With GGA-PBE, we obtain for CdMgSSe (No. 156) (-1.6% (10$\bar{1}$0) biaxial strain) a static k value of 9.

Calculations on CdTe$_{4}$Zn$_{3}$ (No. 156) with GGA-PBEsol (remark: doubtful) yield a static k value of 11.

With GGA-PBEsol, we obtain for CdS$_{2}$SeZn$_{2}$ (No. 119) (-1% [100] uniaxial strain) (remark: doubtful) a static k value of 10.

With GGA-PBE, we obtain for GeSiO4 (Cmmm) (+1.2% uniaxial strain along [100]) a static k value of 14.

With GGA-PBE, we obtain for GaN$_{2}$Sc (No. 166) a static k value of 53.

With r²SCAN, we obtain for Al$_{2}$N$_{3}$Sc (No. 186) (+2.25% shear deformation between [1$\bar{1}$00] and [11$\bar{2}$0]) a static k value of 10.

Calculations on anhydrite (CaSO4) (Cmcm) (-0.8% biaxial strain in the (001) plane) with GGA-PBEsol yield a static k value of 7. Measurements on unstrained CaSO4 (anhydrite, Cmcm) find a static permittivity of 6.3.

With GGA-PBEsol, we obtain for Ba$_{2}$HfO$_{6}$Zr (No. 123) (-0.8% (110) biaxial strain) a static k value of 51.

Calculations on GeO$_{7}$Sc$_{2}$Si (No. 8) (at the lattice parameters of Y$_{2}$GeSiO$_{7}$) with GGA-PBEsol yield a static k value of 20.

With GGA-PBE, we obtain for fluorite CdF2 (Fm-3m) (on the lattice of CaF2) a static k value of 11. In the lab, unstrained CdF2 (cubic fluorite, Fm-3m) shows a static permittivity of 8 (radio-frequency impedance).

With r²SCAN, we obtain for AlGa$_{5}$P$_{6}$ (No. 21) (-1.2% (001) biaxial strain) a static k value of 11.

With GGA-PBE, we obtain for SiC (P3m1) a static k value of 10. Experiment gives SiC (6H) a static permittivity of 10.2 (20 K, at 1-100 kHz).